DFT results

TaNb5N6 (space group R32) by r2SCAN meta-GGA -> E_f -1.38 eV per atom
ordered PtS0.5TeSe0.5 (space group P3m1), S-site P, sublattice concentration 1/4 by PBE+D3(BJ) -> DOS within ~0.4 eV of EF 0.272 states/eV per atom
ordered Ge0.75Sn0.25 (space group P-4m2) by r2SCAN meta-GGA -> DOS within ~0.4 eV of EF 0.038 states/eV per atom
Ba2LaTaO6 (space group C2/m), (010) surface, 12.1 Å film by RPBE -> theoretical direct gap Eg,dir 2.317 eV
ordered W0.5Mo0.5 (space group Pmmm), (0 0 1) facet, film thickness 15.6 Å by PW91 (remark: doubtful: it includes the strain energy of another functional's geometry) -> E_surf 2.97 J/m²
LiSi2N3 (space group Cmc21), neutral vacant Si site, 36-atom simulation cell, with respect to the elemental phases by DFT (PBEsol) -> defect formation enthalpy ΔHf 11.66 eV
Cu3Se2 (space group Cm), Zn substituting for Cu (7-fold site), 1 in 18 by DFT (PBEsol) -> cell parameter a 8.800 Å, cell length b 8.905 Å, cell parameter along the c axis 4.345 Å, average bond length at the dopant site (7 nearest neighbors) 2.552 Å, ΔV_atom/V_atom 0.914 %
Y3Sc4N7 (space group R3m), Sc-site Pb (site 2 of 4), sublattice concentration 1/12 by r2SCAN meta-GGA (remark: doubtful: the moment doesn't fit the electron count, so bands are partly filled on this k-mesh) -> total magnetization of the cell 0.625 μB, largest atomic spin magnetic moment 0.096 μB
HfTi3C2N2 (space group Pmm2), neutral Hf vacancy, 32-atom cell by DFT-LDA -> DOS within ~0.4 eV of EF 0.220 states/eV per atom
ordered Zr0.5Ti0.5O2 (space group P2/c), (0 0 1) facet, film thickness 10.2 Å by DFT (PBEsol) -> average nearest-neighbor distance 1.931 Å, separation of the film's two opposite outermost atomic planes 8.630 Å, smallest interatomic separation 1.802 Å
NaBeAs (space group P63/mmc), (11-20) facet, film thickness 3.8 Å by r2SCAN meta-GGA -> average nearest-neighbor distance 2.318 Å, separation of the film's two opposite outermost atomic planes 2.584 Å, smallest interatomic separation 2.069 Å
SrCaCu2Sb2 (space group P-3m1), (11-20) surface, 4.5 Å film by DFT (PBE) -> ionisation energy 3.97 eV
ordered Ge1.5Si1.5N4 (space group R3), Ge-site In, sublattice concentration 1/6 by DFT-LDA -> cell parameter a 9.455 Å, cell parameter along the c axis 5.798 Å, average bond length at the dopant site (4 nearest neighbors) 2.036 Å, ΔV_atom/V_atom 3.115 %
CuSe (space group P4/nmm), sheet, 4 monolayers by PBE+D3(BJ) -> cleavage energy Ecl 0.77 J/m²
ScGaAlN3 (space group Imm2), (0 1 0) facet, film thickness 4.3 Å by RPBE -> theoretical bandgap 1.95 eV
La3In, (111) film, about 9 Å thick, with Sn for the outermost In by DFT (PBE) -> DOS within ~0.2 eV of EF 1.334 states/eV per atom
CoNiB2 (space group C2/m), (1 0 0) facet, film thickness 7.2 Å by DFT (PBE) -> DOS within ~0.2 eV of EF 0.624 states/eV per atom
CrAu4 (space group I4/m), (1 1 0) facet, film thickness 4.6 Å by DFT (PBE) -> DOS within ~0.2 eV of EF 0.536 states/eV per atom, spin polarization around the Fermi energy 45.13 %, largest atomic spin magnetic moment 3.394 μB
Mg3As2 (space group Pn-3m) by DFT (PBEsol) -> theoretical density 3.160 g/cc, average nearest-neighbor distance 2.669 Å, cell parameter a 6.163 Å, avg. distance from As to its 6 NNs 2.669 Å; vs expt.: a = 6.1 Å (diffraction); Mg3As2 (phase not stated): density = 3.148 g/cm³ (298 K)
Au3Li (space group Pm-3m), (111) surface, 11.5 Å film by DFT (PBEsol) -> E_surf 1.03 J/m²
Ni2Si (space group Fm-3m), (1 1 0) facet, film thickness 16.9 Å by DFT (PBE) -> vacuum work function 4.83 eV; vs expt.: Ni2Si (Pnma): work function = 4.94 eV
B20 CoSi (space group P213), Co-site Zn, sublattice concentration 1/16 by PW91 (remark: doubtful: the moment doesn't fit the electron count, so bands are partly filled on this k-mesh) -> total magnetization of the cell 0.509 μB, largest atomic spin magnetic moment 0.047 μB
ordered In0.75Ga0.25Te (space group I-42m), (1 0 0) facet, film thickness 4.1 Å by PET-OMat-S (machine-learned potential) -> E_surf 0.15 J/m²
NbWS3Te (space group P3m1), S-site Se (site 1 of 3), sublattice concentration 1/12 by DFT (PBEsol) (remark: doubtful: it includes the strain energy of another functional's geometry) -> substitution energy 0.67 eV